{"compound": "Ni2Cu7", "space_group": "P-31m, #162", "method": "r2SCAN", "length of lattice vector a [Å]": 4.341, "unit-cell edge length c [Å]": 6.151}
{"compound": "SiO2", "space_group": "Pnnm", "system": "Ge substituting for Si, 1 in 16", "method": "HSE06", "length of lattice vector a [Å]": 5.042, "b lattice parameter [Å]": 8.899, "change in cell volume per atom [%]": 0.313}
{"compound": "ordered Sr0.5Ca0.5Ga", "space_group": "Amm2, #38", "method": "PBEsol", "length of lattice vector a [Å]": 4.427, "b lattice parameter [Å]": 4.099, "unit-cell edge length c [Å]": 12.00, "volumetric mass density [g/cm³]": 4.074, "avg. NN distance r_NN [Å]": 2.932, "shortest interatomic contact [Å]": 2.688}
{"compound": "Y6PtTe3S2", "space_group": "C2/m, #12", "system": "Se dopant on a Te site (site 1 of 2), 1/12 substitution", "method": "r2SCAN", "length of lattice vector a [Å]": 7.188, "b lattice parameter [Å]": 12.47, "unit-cell edge length c [Å]": 7.368, "⟨d_NN⟩ (dopant site, 6-fold coordination) [Å]": 3.019, "change in cell volume per atom [%]": -0.862}
{"compound": "CaAgZn4", "space_group": "F-43m", "system": "Sc substituting for Ca, 1 in 4", "method": "r2SCAN", "length of lattice vector a [Å]": 7.376, "⟨d_NN⟩ (dopant site, 16-fold coordination) [Å]": 3.029, "change in cell volume per atom [%]": -1.782}
{"compound": "AuAg2SiSe4", "space_group": "I-42m", "method": "r2SCAN", "length of lattice vector a [Å]": 5.835, "unit-cell edge length c [Å]": 11.68, "volumetric mass density [g/cm³]": 6.318, "avg. NN distance r_NN [Å]": 2.412, "shortest interatomic contact [Å]": 2.289}
{"compound": "BaCaLa2Rh", "space_group": "P4/mmm, #123", "method": "r2SCAN", "length of lattice vector a [Å]": 5.636, "unit-cell edge length c [Å]": 6.079}
{"compound": "Mn3Ge2", "space_group": "R-3m, #166", "method": "r2SCAN", "length of lattice vector a [Å]": 5.174, "unit-cell edge length c [Å]": 19.18, "volumetric mass density [g/cm³]": 6.948, "avg. NN distance r_NN [Å]": 2.511, "mean interatomic distance between germanium and its 6 nearest neighbouring atoms [Å]": 2.554}
{"compound": "Mg6MnFeO8", "space_group": "P4/mmm, #123", "system": "N dopant on an O site (next to 6 Mg), 1/16 substitution", "method": "r2SCAN", "length of lattice vector a [Å]": 4.258, "unit-cell edge length c [Å]": 8.499, "⟨d_NN⟩ (dopant site, 6-fold coordination) [Å]": 2.079, "change in cell volume per atom [%]": 0.115}
{"compound": "CaTi2O4-type magnesium aluminium oxide", "experiment": "a = 2.79, b = 9.213, c = 9.397 Å (single crystal, single-crystal X-ray diffraction, on the paper's own axes); MgAl2O4 (Fd-3m): density = 3.6 g/cm³", "method": "PBEsol", "length of lattice vector a [Å]": 2.782, "b lattice parameter [Å]": 9.192, "unit-cell edge length c [Å]": 9.382, "volumetric mass density [g/cm³]": 3.938, "avg. NN distance r_NN [Å]": 1.904, "mean interatomic distance between magnesium and its 6 nearest neighbouring atoms [Å]": 2.139}
{"compound": "ordered InP0.75As0.25", "space_group": "Pmm2, #25", "method": "r2SCAN", "length of lattice vector a [Å]": 4.211, "b lattice parameter [Å]": 8.424, "unit-cell edge length c [Å]": 5.956}
{"compound": "Ge3N4", "space_group": "I41/amd", "system": "Co substituting for Ge (4-fold site), 1 in 12", "method": "r2SCAN", "length of lattice vector a [Å]": 5.821, "unit-cell edge length c [Å]": 8.235, "⟨d_NN⟩ (dopant site, 4-fold coordination) [Å]": 1.906, "change in cell volume per atom [%]": 0.348}